PBEsol gives a neutral Au vacancy (site 4 of 4) in Au3CuSn4 [P-3m1] (48-atom cell) a density of states within about 0.4 eV of the Fermi level of 0.363 states/eV per atom.

BEEF-vdW predicts that a neutral titanium-site vacancy in trigonal TiIrSi [P31m] (simulation box of 27 atoms) (remark: doubtful: the average over energy may be far from the value at the Fermi level itself, and can even change the other way) has a density of states within about 0.4 eV of the Fermi level of 0.601 states/eV per atom.

N12 gives a nickel atom occupying a rhodium lattice site (site 2 of 2) in tetragonal Rh3In [I4/mmm] (x_Ni = 6.67%) a density of states within about 0.4 eV of the Fermi level of 1.096 states/eV per atom.

r²SCAN predicts that Hf substituting for Ta in TaNi5 [Cmmm] (1 in 6) has a density of states within about 0.4 eV of the Fermi level of 0.904 states/eV per atom.

PBEsol gives Ti2Si3 [Fmmm] a density of states within about 0.4 eV of the Fermi level of 0.352 states/eV per atom.

mBEEF predicts that tetragonal CaSc2Pd2 [P4/mbm] has a density of states within about 0.4 eV of the Fermi level of 0.780 states/eV per atom.

r²SCAN predicts that trigonal Hf6Ga2N [P-3m1] has a density of states within about 0.4 eV of the Fermi level of 0.731 states/eV per atom.

vdW-DF2 gives a neutral iron-site vacancy (next to 8 Fe, 2 Ni, 1 Pd and 1 Pt) in monoclinic Fe9PtPdNi [Pm] (simulation box of 24 atoms) a density of states within about 0.4 eV of the Fermi level of 1.407 states/eV per atom, a spin polarisation near the Fermi level of -17.84 %, a net spin moment of the cell of 44.73 μB and a largest spin moment on one atom of 2.521 μB.

HSEsol predicts that B substituting for P (3-fold site) in Ba3Cu4P4 [P-3m1] (1 in 12) has a density of states within about 0.4 eV of the Fermi level of 0.396 states/eV per atom.

PBEsol predicts that neutral interstitial germanium in monoclinic Ge6Si5C3 [Cm] (simulation box of 28 atoms) has a density of states within about 0.4 eV of the Fermi level of 0.146 states/eV per atom.

r2SCAN+SOC predicts that Pd substituting for Rh in BaRhB [P4/nmm] (1 in 8) has a density of states within about 0.4 eV of the Fermi level of 0.577 states/eV per atom.

PBEsol gives a germanium atom occupying an antimony lattice site in cubic PdNiSb [F-43m] (1 of 8 replaced) a density of states within about 0.4 eV of the Fermi level of 0.671 states/eV per atom.

r2SCAN+rVV10 gives monoclinic Mg3Hf2TaN6 [C2/m] a density of states within about 0.4 eV of the Fermi level of 0.159 states/eV per atom.

HSE06 gives MgAu4CuAl2 [R-3m] (remark: doubtful) a density of states within about 0.4 eV of the Fermi level of 0.206 states/eV per atom.

WC gives orthorhombic MgPt2AlGa [Fmm2] a density of states within about 0.4 eV of the Fermi level of 0.378 states/eV per atom.

AM05 predicts that monoclinic V5S8 [C2/m] has a density of states within about 0.4 eV of the Fermi level of 0.810 states/eV per atom, a spin polarisation near the Fermi level of 11.11 % and a largest spin moment on one atom of 1.641 μB. Experimentally, V5S8 (C2/m) has an ordered moment of 1.5 μB (for V, neutron diffraction).

r²SCAN gives Bi substituting for Ge (site 3 of 4) in W5Ge4Si6 [I4mm] (25% Bi) a density of states within about 0.4 eV of the Fermi level of 0.383 states/eV per atom.

HISS predicts that monoclinic LaY5Bi6 [C2/m] has a density of states within about 0.4 eV of the Fermi level of 0.085 states/eV per atom.

rev-vdW-DF2 gives a zinc atom occupying a copper lattice site in tetragonal SrAuCuSi2 [I-4m2] (1 of 5 replaced) a density of states within about 0.4 eV of the Fermi level of 0.306 states/eV per atom.

HSE06 predicts that a neutral La-on-Au antisite in La3Au2Cu4 [C2/m] (27-atom cell) has a density of states within about 0.4 eV of the Fermi level of 0.614 states/eV per atom.

LDA gives neutral antisite tin on the palladium sublattice (site 4 of 5) in tetragonal Pd14SnSb [P4/mmm] (simulation box of 32 atoms) a density of states within about 0.4 eV of the Fermi level of 0.848 states/eV per atom.

PBEsol gives a neutral C interstitial in LaScNi2Sn2 [C2/m] (24-atom cell) a density of states within about 0.4 eV of the Fermi level of 0.597 states/eV per atom.

HSE06 predicts that Au3Ag7In2 [P3m1] has a density of states within about 0.4 eV of the Fermi level of 0.280 states/eV per atom.

LDA predicts that Zn substituting for W in W2B [I4/mcm] (1 in 16) has a density of states within about 0.4 eV of the Fermi level of 0.495 states/eV per atom.

EV93 predicts that monoclinic Cu4HfZrTe6 [Cm] has a density of states within about 0.4 eV of the Fermi level of 0.109 states/eV per atom.

r²SCAN predicts that a neutral vanadium-site vacancy (site 3 of 4) in trigonal ZrTa3V8 [P3m1] (simulation box of 36 atoms) has a density of states within about 0.4 eV of the Fermi level of 1.115 states/eV per atom.

PBEsol predicts that Co substituting for Pt in A15 Mo3Pt [Pm-3n] (1 in 8) has a density of states within about 0.4 eV of the Fermi level of 1.024 states/eV per atom, a spin polarisation near the Fermi level of -4.16 %, a net spin moment of the cell of 1.222 μB and a largest spin moment on one atom of 0.905 μB.

HSEsol gives Sc4ZrAg3 [P4/mmm] a density of states within about 0.4 eV of the Fermi level of 0.764 states/eV per atom.

r²SCAN gives monoclinic Nb2V2S5Te3 [Pm] a density of states within about 0.4 eV of the Fermi level of 0.340 states/eV per atom, a spin polarisation near the Fermi level of -35.58 % and a largest spin moment on one atom of 1.344 μB.

BEEF-vdW predicts that cubic Ti3Pd [Pm-3n] has a density of states within about 0.4 eV of the Fermi level of 1.372 states/eV per atom.

HSE06 predicts that a lithium atom occupying a magnesium lattice site (4-fold site) in hexagonal Mg6YAg4 [P-6m2] (1 of 18 replaced) has a density of states within about 0.4 eV of the Fermi level of 0.366 states/eV per atom.

r²SCAN predicts that Co substituting for Ge in Fe3Ge [Pm-3m] (1 in 8) has a density of states within about 0.4 eV of the Fermi level of 0.532 states/eV per atom, a spin polarisation near the Fermi level of -20.33 % and a largest spin moment on one atom of 2.744 μB.